Computed values

We ran TASK on SrCaMg4O6 (C2/m) (+1.5% biaxial strain in the (001) plane, other dimensions held) and found that its calculated electronic band gap is 5.31 eV. We ran r2SCAN on the V-Au-Zn compound V$_2$Au$_3$Zn (P4/mmm, no. 123) (remark: not the ground state; doubtful) and found that its calculated electronic band gap is 0.00 eV. We ran rVV10 on CH$_6$F$_6$N$_3$P (R$\bar{3}$m, no. 166) and found that its calculated electronic band gap is 4.69 eV. We ran SOGGA on rock-salt CoO (Fm-3m) (remark: not the ground state) and found that its calculated electronic band gap is 0.00 eV. In experiments on unstrained PbSnS2 (Pnma), the optical gap is 1.05 eV. When lead tin sulfide (PbSnS$_2$) (Amm2, no. 38) (-1% biaxial strain in the (001) plane) is calculated with HSE06, the calculated electronic band gap is 0.83 eV. We ran r²SCAN+SOC on SnGeC$_4$ (P3m1, no. 156) and found that its calculated electronic band gap is 0.00 eV. We ran HSE06 on the Fe-Au compound Fe$_3$Au$_5$ (P2/m, no. 10) (on the lattice of Fe3Ir5) and found that its calculated electronic band gap is 0.00 eV. Measurements on unstrained BaMgF4 (Cmc21) find an optical gap of 9.5 eV (absorption onset from transmission and excitation spectra). When BaMgF4 (Cmcm) (+3% uniaxial strain along [010]) is calculated with r2SCAN, the calculated electronic band gap is 8.01 eV. We ran HSEsol on the Sr-Pd-Pt-Al compound Sr$_2$PdPt$_5$Al$_4$ (Cmmm, no. 65) and found that its calculated electronic band gap is 0.00 eV. We ran HSE06 on niobium(II) sulfide (NbS) (P$\bar{6}$m2, no. 187) (+1% biaxial strain in the (10-10) plane) and found that its calculated electronic band gap is 0.00 eV. Measurements on TaSe2 (P63/mmc) find a band gap of 0 eV (a metal, no gap). When 1T-tantalum(IV) selenide is calculated with r²SCAN-L, the calculated electronic band gap is 0.00 eV. When LaZr2Pd2 (I4/mmm) is calculated with HSE06, the calculated electronic band gap is 0.00 eV. When Cr2Al9 (P21/c) is calculated with PBEsol+DMFT, the calculated electronic band gap is 0.00 eV. We ran GW (G0W0 from r²SCAN) on MgZrS2 (P63/mmc) (on the lattice of MgZrSe2) and found that its calculated electronic band gap is 0.80 eV. We ran DSH on La$_2$In$_2$O$_4$I$_3$Br (I4mm, no. 107) and found that its calculated electronic band gap is 1.98 eV. When TaMo2C2 (R-3m) is calculated with HSE06, the calculated electronic band gap is 0.00 eV. We ran r2SCAN on gold zinc indium selenide (AuZnInSe$_3$) (Cm, no. 8) (P1 order with 57% unlike pairs) and found that its calculated electronic band gap is 1.01 eV. We ran HSE06 on cobalt aluminum germanide (Co$_2$AlGe) (Fm$\bar{3}$m, no. 225) and found that its calculated electronic band gap is 0.00 eV. We ran WC on gold silver telluride (AuAg$_2$Te$_2$) (C2/m, no. 12) and found that its calculated electronic band gap is 0.00 eV. We ran PBEsol+SOC on the V-Ru compound VRu$_3$ (Pm$\bar{3}$m, no. 221) and found that its calculated electronic band gap is 0.00 eV. When the Co-Ni compound Co$_5$Ni (Cmmm, no. 65) (+0.8% uniaxial strain along [100]) is calculated with v2-sregTM, the calculated electronic band gap is 0.00 eV. We ran GW (G0W0 from r²SCAN) on molybdenum chloride (MoCl$_6$) (P$\bar{3}$1m, no. 162) (at 2 GPa) and found that its calculated electronic band gap is 2.14 eV. We ran MS-B86bl on the W-Ru-Ni compound W$_2$Ru$_5$Ni (Amm2, no. 38) (-1% biaxial strain in the (001) plane) and found that its calculated electronic band gap is 0.00 eV. When tantalum niobium oxide (TaNbO$_5$) (Cm, no. 8) (+1.5% shear strain between [001] and [010]) is calculated with HSE06, the calculated electronic band gap is 4.39 eV.